Calculated properties

Hg₅S₃Te₂ in I-4m2 | Stillinger-Weber (force field) | bulk modulus 54 GPa
HfNbGe₂Si₂ in C2 | MACE-MPA-0 (machine-learned potential) | volume 16 Å³/atom
HfTiO₄ in P4/nbm, -2.4% (001) biaxial strain | HSE06 | computed smallest direct gap 4.648 eV
wurtzite CdS in P6₃mc, at 2 GPa | HSE06@PBE | computed band gap 2.1 eV; vs experiment: CdS (P63mc) at ambient pressure: band gap 2.42 eV
PtGe in F-43m | PBEsol | density 10.39 g/cm³ | mean distance to the nearest neighbour 2.404 Å | lattice constant a 5.552 Å | mean distance from the Pt site to its 4 nearest neighbours 2.404 Å
Mg₂Br₃F, 2D form | rev-vdW-DF2 | mean electron mass 0.51 m_e
Ba3MgSn4O12 in Pmm2 | PBE | mean electron mass 0.29 m_e
MnCoSn2O6 in R3 | PBEsol (remark: not the ground state) | net moment 0.8 μB/atom
WSeTe, 2D form, in-plane strain: +2.4%, biaxial | HSE06@PBE (remark: doubtful) | electron affinity 4.0 eV
Na₂IrO₃ in C2/m, under uniaxial strain of +0.75% in the [100] direction | SevenNet-l3i5 (machine-learned potential) | volume 12 Å³/atom
In2GaAs3 in Imm2 | PBE | volume 28 Å³/atom
WMoSe3Te, sheet, +0.75% uniaxial strain along a shortest lattice vector | Stillinger-Weber (force field) | energy relative to the unstrained cell 0.600 meV/atom | uniaxial stress, positive in tension 0.784 N/m